First-principles data

We ran HSE06 on Hf₄GeC₂P (P-6m2) and found that its calculated band gap is 0.0 eV.
We ran HSE06 on ZnMg₃Ge₄O₁₂ (C2) and found that its calculated band gap is 4.3 eV.
When ordered MoSi₀.₅Ge₁.₅ (Cm) is calculated with HSE06, the calculated band gap is 0.0 eV.
When ordered MoS₀.₂₅Te₁.₇₅ (P3m1) is calculated with r²SCAN, the calculated band gap is 0.0 eV.
We ran HISS+SOC on BaSr5Si2O10 (Fmm2) (-3.6% biaxial strain in the (001) plane) and found that its calculated band gap is 6.1 eV.
We ran HISS+SOC on Si₂S₃ (R-3m) and found that its calculated band gap is 0.0 eV.
When CuNi₄Sc (F-43m) (pressurized to 6 GPa) is calculated with HSE06, the calculated band gap is 0.0 eV.
When InHgCsBr₆ (P312) is calculated with HSE06, the calculated band gap is 3.4 eV.
We ran r2SCAN+D3(BJ) on GaIn₄As₃Sb₂ (R3m) and found that its calculated band gap is 0.0 eV.
When α-WCl₆ (pressurized to 2 GPa) is calculated with HSE06+D3, the calculated band gap is 2.6 eV.
When AlB₃AsSb₃ (Pmm2) is calculated with HSE06, the calculated band gap is 1.1 eV.
We ran PBEsol+U on Cu₂Rb₃CsO₄ (Amm2) and found that its calculated band gap is 0.0 eV.
When In₄Ca₂SO₇ (R3m) is calculated with HSE06, the calculated band gap is 2.7 eV.
When Sc₂AsSe (P6₃/mmc) is calculated with AM05, the calculated band gap is 0.0 eV.
When beta-TeO₃ is calculated with MN12-SX, the calculated band gap is 3.2 eV. Measurements on TeO3 (R-3c) find a band gap of 3.25 eV (VF3-type rhombohedral (phase I, beta-TeO3), powder).
We ran HSE06 on TiCu₄Te₄ (I-42m) and found that its calculated band gap is 1.6 eV.
We ran r²SCAN on AuLiH₂ (R-3m) and found that its calculated band gap is 0.7 eV.
When CsZnInBr4Cl2 (C2) is calculated with HSE06, the calculated band gap is 4.2 eV.
When CuV₃ (Cmmm) (pressurized to 5 GPa) is calculated with LDA, the calculated band gap is 0.0 eV.
We ran WC on Al₂GaN₃ (Imm2) and found that its calculated band gap is 3.2 eV. As measured, Al2GaN3 (alloy, P63mc) has a band gap of 4.87 eV (film, optical transmittance and reflectance).
When HgRbF (P4/nmm) is calculated with PBEsol+D3 (remark: doubtful: it relaxed to a cell whose proportions differ from the given one's by over 8%), the calculated band gap is 0.3 eV.
We ran HSEsol on HgSnCs₂Br₆ (R-3) and found that its calculated band gap is 0.7 eV.
We ran HSE03 on SnCdGe₂As₄ (I-4) and found that its calculated band gap is 0.0 eV.
We ran DD-RSH-CAM on NbTaSn₂O₇ (Cm) (+2% uniaxial deformation along [001]) and found that its calculated band gap is 3.1 eV.
When Co₂W (Immm) is calculated with PBEsol, the calculated band gap is 0.0 eV.
We ran SCAN on AgYSn2 (P4/mmm) and found that its calculated band gap is 0.0 eV.
We ran rVV10 on GeClBr (C2/m) (pressurized to 4 GPa) and found that its calculated band gap is 2.0 eV.
When NiMn₂Cr (P4/mmm) is calculated with PBEsol (remark: doubtful), the calculated band gap is 0.0 eV.
We ran HSEsol+SOC on LaBaTe₂ (R-3m) ((0001) biaxial strain, ε_∥ = +2%, ε_⊥ = 0) and found that its calculated band gap is 0.0 eV.
We ran r2SCAN0 on ZnCd₃Se₃Te (Cm) (pressurized to 4.5 GPa) and found that its calculated band gap is 2.5 eV.
When zinc-blende GaSb (F-43m) (pressurized to 4 GPa) is calculated with LDA, the calculated band gap is 0.5 eV. Measurements on GaSb (F-43m) at ambient pressure find a band gap of 0.67 eV (direct).
When Zn₂MgS₂Te (Imm2) (uniaxial ε_[100] = -2.4%, ε_⊥ = 0) is calculated with HSE06, the calculated band gap is 2.0 eV.